When neutral antisite In on the Sc sublattice (In_Sc) in ScInAl2N4 in P3m1 (vs. pure elements, 32 atoms/cell) is calculated with LDA (remark: doubtful: it includes the strain energy of another functional's geometry), the defect formation enthalpy ΔHf is 3.61 eV.

When a sheet of BiSbS2I2 in Pmc21 (2 layers) is calculated with HSE06, the calculated minimum direct band gap is 2.301 eV.

When MgCd2ZnTe3Se in P1 is calculated with PBEsol, the conduction-band effective mass is 0.09 m0.

When B2 ScCu is calculated with PET-MAD-S 1.6 (machine-learned potential), the Voigt–Reuss–Hill shear modulus is 40.58 GPa, the Young's modulus (Voigt–Reuss–Hill average) is 104.6 GPa, the elastic constant C11 is 132.2 GPa, the elastic constant C12 is 57.89 GPa and the elastic constant C44 is 43.03 GPa.

We ran optB88-vdW on D019 Ni3Sn(0001) surface (4.3 Å thick) and found that its work function φ is 4.70 eV.

We ran PBEsol on an ultrathin sheet of Mo2S3Se (remark: doubtful) and found that its electron affinity χ is 4.27 eV.

We ran PBEsol on VNb2N3 in P-62m and found that its volume is 9.9 Å3/atom.

We ran vdW-DF-C09 on substitutional B on the Si site (B_Si) in GeSiN2O in Cm (1 out of 6) and found that its total spin moment ms of the cell is 1 μ_B and its largest single-site spin moment (m_max) is 0.257 μ_B.

We ran HSE06@PBE on an ultrathin sheet of delta-GaSe (2-layer stack) and found that its calculated band gap Eg is 2.35 eV. Experimentally, GaSe (P63mc) has a band gap of 3.0 eV (film, 2 layers, 77 K, scanning tunnelling spectroscopy).

We ran PET-OMat-S (machine-learned potential) on MoWSi2O8 in Immm and found that its K0 is 219 GPa.

When a sheet of Hf3S5Se in Cm (2 layers) is calculated with HSE06@PBE, the ionization potential (IP) is 6.54 eV.

When a thin film exposing the (001) face of MnO (roughly 11 Å in thickness, outermost Mn sites occupied by Cu) is calculated with PBE, the density of states N(E) averaged over approximately EF ± 0.2 eV is 0.401 states/eV per atom and the DOS spin polarization near EF is 48.39 %.

We ran PBEsol on Ca2OsH6(111) surface in Fm-3m (8.3 Å thick) and found that its z_max − z_min of the slab's atomic positions is 6.176 Å and its min. internuclear distance is 1.718 Å.

We ran PBE on substitutional P on the C site (P_C) in Hf2CN in R-3m (1 out of 7) (remark: doubtful: it includes the strain energy of another functional's geometry) and found that its substitution energy is 1.61 eV.

When HfNbC2(11-20) surface in R-3m (4.8 Å thick) is calculated with PBEsol, the density of states N(E) averaged over approximately EF ± 0.2 eV is 0.551 states/eV per atom.

When a sheet of In2GaSe3 is calculated with PBE, the electron affinity χ is 3.91 eV.